Calculated properties

simple cubic Sn, P = 4 GPa; GGA-PBEsol; average volume per atom: 26.1 Å³/atom [measured: Sn (I41/amd) at ambient pressure: volume 27.05 Å³/atom (diffraction)]
half-Heusler LaPtBi (space group No. 216); GGA-PBEsol; average volume per atom: 26.9 Å³/atom
L12 Pd3Fe; GGA-PBE; crystallographic density Dx: 10.58 g/cm³; avg. NN distance rNN: 2.751 Å; lattice parameter along the a axis: 3.891 Å; mean bond length between the Pd site and its 12 nearest neighbours: 2.751 Å [measured: a = 3.851 Å (cP4, L1_2 type)]
orthorhombic ordered Sn0.25Ge0.25Si0.5O2 (space group No. 47), +2% (001) biaxial strain; GGA-PBEsol; average volume per atom: 9.7 Å³/atom
WSe3 (space group P4/mbm); LDA; calculated Eg: 0.00 eV
orthorhombic Nb2W3 (space group No. 69); LAK (remark: doubtful: it includes the strain energy of another functional's geometry); heat of formation: 0.02 eV per atom
monoclinic ordered Mg0.5Zn0.5S0.25Te0.75 (space group No. 6); GGA-PBEsol; effective mass of electrons: 0.12 mₑ
PbSb2O6-type SrSb2O6 (space group P-31m), -3.6% biaxial strain in the (0001) plane; GGA-PBE; average volume per atom: 14.5 Å³/atom [measured: unstrained SrSb2O6 (P-31m): volume 14.35 Å³/atom (294 K, diffraction)]
cubic Li3WF6 (space group No. 225); PET-MAD-S 1.6 (machine-learned potential); lowest optical phonon frequency at Γ (imaginary shown as negative): -240.2 cm⁻¹
tetragonal BaZrO2Cl2 (space group No. 99); GGA-PBE (remark: doubtful: it includes the strain energy of another functional's geometry); heat of formation: -2.72 eV per atom
ZrTiO4 (space group Cmmm), +1.5% shear strain between [100] and [010]; PET-OMAD-S (machine-learned potential); lowest optical phonon frequency at Γ (imaginary shown as negative): -176.8 cm⁻¹
GaTe, sheet, -0.75% uniaxial strain along a shortest lattice vector; GGA-PBEsol; strain energy: 0.444 meV/atom; σ2D (uniaxial, tensile positive): -0.450 N/m
PX-phase PbTiO3, +3.6% biaxial (001) strain at constant perpendicular cell length; r²SCAN; strain energy: 11.42 meV/atom; direction-averaged in-plane stress σip (positive for tension): 3.441 GPa
trigonal ordered In0.25Ga0.75Se0.75S0.25 (space group No. 156), +2% biaxial (0001) strain at constant perpendicular cell length; rev-vdW-DF2; strain energy: 5.940 meV/atom; direction-averaged in-plane stress σip (positive for tension): 1.927 GPa
monoclinic ZnGaS2Cl (space group No. 10); optB88-vdW; calculated minimum direct band gap: 0.949 eV
CuAlTe2, sheet, uniaxial strain εyy = +6%, y in-plane and ⊥ shortest lattice vector; GGA-PBEsol; avg. NN distance rNN: 2.646 Å; height difference Δz between the highest and lowest atoms: 3.334 Å; minimum first-shell distance around Al: 2.647 Å; maximum distance from Al to its first-shell neighbors: 2.950 Å; in-plane transverse strain: 0.146 %
monoclinic ordered In0.4Ga0.2Al0.4Sb (space group No. 8), -1.5% (001) biaxial strain; PET-MAD-S 1.6 (machine-learned potential); average volume per atom: 31.0 Å³/atom
tetragonal La2FeScO6 (space group No. 123); GGA-PBEsol (remark: doubtful); largest single-site spin moment (m_max): 2.226 μ_B
hexagonal Ge3Sb4 (space group No. 176); HSE; calculated Eg: 0.00 eV
cubic In3O4 (space group No. 227); HSE; calculated Eg: 0.00 eV
tetragonal In2Te5 (space group No. 87); rev-vdW-DF2; C13: 9.07 GPa; C33: 52.01 GPa; C44: 12.65 GPa; νH: 0.205; isotropic aggregate VP: 2.627 km s⁻¹; vt (polycrystal): 1.600 km s⁻¹
hexagonal RbScO2 (space group No. 194), -1.5% (0001) biaxial strain; GGA-PBE; average volume per atom: 14.7 Å³/atom [measured: unstrained RbScO2 (P63/mmc): volume 14.63 Å³/atom (diffraction)]
cubic GaAs, -3% (001) biaxial strain; MACE-MPA-0 (machine-learned potential); strain energy: 12.25 meV/atom; direction-averaged in-plane stress σip (positive for tension): -2.827 GPa
orthorhombic Cs2TiPAs (space group No. 71); SevenNet-l3i5 (machine-learned potential); average volume per atom: 46.3 Å³/atom
trigonal GeBi4Te7 (space group No. 164); HSEsol; calculated minimum direct band gap: 0.665 eV [measured: band gap 0.21 eV (electrical resistivity)]
trigonal Pb6SSe3Te2 (space group No. 156); GGA-PBEsol; Debye temperature from elastic constants: 200.1 K
orthorhombic Nb8C3N5 (space group No. 38), +1.5% [010] uniaxial strain; MACE-MPA-0 (machine-learned potential); strain energy: 3.856 meV/atom; uniaxial stress (+ tensile, − compressive): 7.392 GPa
WSSe, sheet; GGA-PBEsol; lattice parameter along the a axis: 3.208 Å; avg. NN distance rNN: 2.443 Å; height difference Δz between the highest and lowest atoms: 3.243 Å; minimum first-shell distance around Se: 2.520 Å; maximum distance from Se to its first-shell neighbors: 2.520 Å
tetragonal TiVO4 (space group No. 119); r²SCAN (remark: doubtful: it includes the strain energy of another functional's geometry); heat of formation: -2.96 eV per atom
hexagonal ZnTlGe (space group No. 186); PET-MAD-S 1.6 (machine-learned potential); average volume per atom: 25.4 Å³/atom
TiCuSb (space group P63/mmc); GGA-PBEsol; near-Fermi-level density of states (DOS, window half-width ≈ 0.2 eV): 1.123 states/eV per atom
monoclinic Ag3In3Bi2 (space group No. 6), -2% (001) biaxial strain; r²SCAN; maximum distance from Ag to its first-shell neighbors: 3.610 Å; relative change in the (001) interplanar spacing: 3.514 %